Computed values

Task: estimate the PET-OMat-S (machine-learned potential) result for Mo1 Ta2 Ti1 (Immm) (remark: without LO-TO splitting).
Answer: maximum zone-center phonon frequency (no LO-TO splitting) 208 cm-1

Q: What does r²SCAN give for Ga1 Mg1 Pd1 (I4mm) (remark: without LO-TO splitting)?
A: The maximum zone-center phonon frequency (no LO-TO splitting) is 295 cm-1.

Q: What does HSE06+D3 give for Cl4 H2 Si2 (P21/c) (at 1 GPa) (remark: without LO-TO splitting)?
A: The maximum zone-center phonon frequency (no LO-TO splitting) is 2302 cm-1.

In experiments on unstrained As (R-3m), the highest zone-centre phonon is 255.7 cm⁻¹ (single crystal, Raman scattering at room temperature).
Task: estimate the r2SCAN+D3(BJ) result for gray As (R-3m) ((0001) in-plane biaxial strain of +1.2%) (remark: without LO-TO splitting).
Answer: maximum zone-center phonon frequency (no LO-TO splitting) 251 cm-1

Q: What does MACE-MPA-0 (machine-learned potential) give for Ni7 Pd9 (I4/mmm) (remark: without LO-TO splitting)?
A: The maximum zone-center phonon frequency (no LO-TO splitting) is 221 cm-1.

Q: What does SevenNet-l3i5 (machine-learned potential) give for Al2 Ni4 Sc1 Zr1 (P-6m2) (remark: without LO-TO splitting)?
A: The maximum zone-center phonon frequency (no LO-TO splitting) is 322 cm-1.

Task: estimate the PET-OMat-S (machine-learned potential) result for Al1 Co3 W2 (P4/mmm) (remark: without LO-TO splitting).
Answer: maximum zone-center phonon frequency (no LO-TO splitting) 349 cm-1

Q: What does PBEsol give for ordered IrNiGe0.5Si0.5 (P4mm) (remark: without LO-TO splitting)?
A: The maximum zone-center phonon frequency (no LO-TO splitting) is 437 cm-1.

Q: What does PET-MAD-S 1.6 (machine-learned potential) give for ordered Ga0.6Al0.4P0.8As0.2 (R3m) (remark: without LO-TO splitting)?
A: The maximum zone-center phonon frequency (no LO-TO splitting) is 458 cm-1.

Task: estimate the PET-OMat-S (machine-learned potential) result for As3 Ba1 W1 (C2/m) (remark: without LO-TO splitting).
Answer: maximum zone-center phonon frequency (no LO-TO splitting) 281 cm-1

Task: estimate the r²SCAN result for K1 Sb1 Sr1 (P63/mmc) (remark: without LO-TO splitting).
Answer: maximum zone-center phonon frequency (no LO-TO splitting) 143 cm-1

Q: What does PET-MAD-S 1.6+D3(BJ) (machine-learned potential) give for CCl3F3Pb (C2/m) (remark: without LO-TO splitting)?
A: The maximum zone-center phonon frequency (no LO-TO splitting) is 1210 cm-1.

Q: What does PBEsol give for ordered NbW0.5Mo0.5Co4 (P3m1) (remark: without LO-TO splitting)?
A: The maximum zone-center phonon frequency (no LO-TO splitting) is 399 cm-1.

Q: What does LDA give for K1 Na1 P1 Rb1 (P63mc) (remark: without LO-TO splitting)?
A: The maximum zone-center phonon frequency (no LO-TO splitting) is 187 cm-1.

Task: estimate the PET-OMat-S (machine-learned potential) result for In3Al2P2Sb3 (R3m) (remark: without LO-TO splitting).
Answer: maximum zone-center phonon frequency (no LO-TO splitting) 414 cm-1

Task: estimate the PET-OMAD-S (machine-learned potential) result for Cu1 S3 Sn1 Y1 (P21/m) (remark: without LO-TO splitting).
Answer: maximum zone-center phonon frequency (no LO-TO splitting) 298 cm-1

Q: What does PET-OMat-S (machine-learned potential) give for Ag2 Ca3 In1 (P4/mmm) (remark: without LO-TO splitting)?
A: The maximum zone-center phonon frequency (no LO-TO splitting) is 162 cm-1.

Task: estimate the MACE-MPA-0 (machine-learned potential) result for Ga1 Hf1 Pd1 (P-62m) (remark: doubtful: it relaxed to a cell whose proportions differ from the given one's by over 8%; without LO-TO splitting).
Answer: maximum zone-center phonon frequency (no LO-TO splitting) 201 cm-1

Q: What does PBEsol give for Al8 Sn1 (I4/mmm) (remark: without LO-TO splitting)?
A: The maximum zone-center phonon frequency (no LO-TO splitting) is 278 cm-1.

Task: estimate the PET-OMAD-S (machine-learned potential) result for Al2 La1 Pd2 (P4/nmm) ((001) in-plane biaxial strain of +1%) (remark: without LO-TO splitting).
Answer: maximum zone-center phonon frequency (no LO-TO splitting) 293 cm-1

Q: What does PET-OMAD-S (machine-learned potential) give for Ga2 Se5 Sr2 (Ima2) (remark: without LO-TO splitting)?
A: The maximum zone-center phonon frequency (no LO-TO splitting) is 245 cm-1.

Task: estimate the PBEsol result for SnC6Si (Amm2) (remark: without LO-TO splitting).
Answer: maximum zone-center phonon frequency (no LO-TO splitting) 1646 cm-1

Q: What does PET-OMAD-S (machine-learned potential) give for Mo4 Ta1 W5 (P4/mmm) (remark: without LO-TO splitting)?
A: The maximum zone-center phonon frequency (no LO-TO splitting) is 260 cm-1.

Q: What does WC give for B2 Pb1 Te4 (I422) (remark: without LO-TO splitting)?
A: The maximum zone-center phonon frequency (no LO-TO splitting) is 628 cm-1.